First-principles data

* trigonal N6W5Zr (P-31m, #162): PET-OMAD-S (machine-learned potential) volume 10 Å³ per atom
* Na2MoO4 (Fd-3m), +2% biaxial strain in the (001) plane: r2SCAN volume 14 Å³ per atom [experimental value: unstrained Na2MoO4 (Fd-3m): volume 13.50 Å³/atom (298 K, diffraction)]
* Li3Bi (P63/mmc): r2SCAN volume 20 Å³ per atom
* tetragonal Ag2FIn2P (P4mm, #99), under 10 GPa pressure: r2SCAN volume 17 Å³ per atom
* cubic Hf2KLaO6 (Fm-3m, #225), under 3 GPa pressure: MACE-MPA-0 (machine-learned potential) volume 14 Å³ per atom
* rhombohedral As2GaIn (R-3m, #166): PBE volume 22 Å³ per atom
* W3MoS6Te2 (Pm), -0.75% biaxial strain in the (001) plane: r2SCAN+D3(BJ) volume 20 Å³ per atom
* AlB2-type YB2 (P6/mmm): rSCAN volume 12 Å³ per atom [experimental value: volume 12.12 Å³/atom (diffraction)]
* Hg3S2Se (Cm): MACE-MPA-0 (machine-learned potential) volume 28 Å³ per atom
* rhombohedral N5Nb3Ti2 (R-3m, #166), +0.5% biaxial strain parallel to (11-20): PBE volume 10 Å³ per atom
* MgCr2O4 (Fd-3m): PBEsol (remark: not the ground state) volume 10 Å³ per atom [experimental value: volume 10.33 Å³/atom (diffraction)]
* TiGe2O6 (C222), at 7.5 GPa: rigid-ion Morse (force field) volume 17 Å³ per atom
* trigonal CdMg3O6Zn2 (P31m, #157): PBEsol+U volume 13 Å³ per atom
* tetragonal B2SiV5 (I4/mcm, #140), [001] axis strained uniaxially by -1%: MACE-MPA-0 (machine-learned potential) volume 11 Å³ per atom [experimental value: unstrained B2SiV5 (I4/mcm): volume 11.38 Å³/atom (diffraction)]
* cubic AlCoCu (F-43m, #216), +1% biaxial strain parallel to (111): EAM (force field) volume 15 Å³ per atom
* rhombohedral Cd5SSe2Te2 (R3m, #160), [0001] axis strained uniaxially by -1%: Stillinger-Weber (force field) volume 29 Å³ per atom
* trigonal C4HfSi3 (P3m1, #156): GFN1-xTB (tight binding) volume 13 Å³ per atom
* Al2Cu (P-3m1), -2% biaxial strain in the (0001) plane: PBEsol volume 14 Å³ per atom [experimental value: unstrained Al2Cu (I4/mcm): volume 14.96 Å³/atom (diffraction)]
* orthorhombic MoN2W (Pmma, #51): SevenNet-l3i5 (machine-learned potential) volume 10 Å³ per atom
* SrScCu10 (P6/mmm): PBE volume 15 Å³ per atom
* tetragonal Hg2SSe (P-4m2, #115): PBE volume 29 Å³ per atom
* orthorhombic CaF4Mg (Cmmm, #65), [100] axis strained uniaxially by +2.4%: LDA volume 13 Å³ per atom
* orthorhombic CSi (Imm2, #44), -4.5% biaxial strain parallel to (001): PBE volume 10 Å³ per atom [experimental value: unstrained CSi (24-layer polytype, R3m): volume 10.37 Å³/atom (diffraction)]
* WMo2S6 (P3m1): PET-OMAD-S+D3(BJ) (machine-learned potential) volume 16 Å³ per atom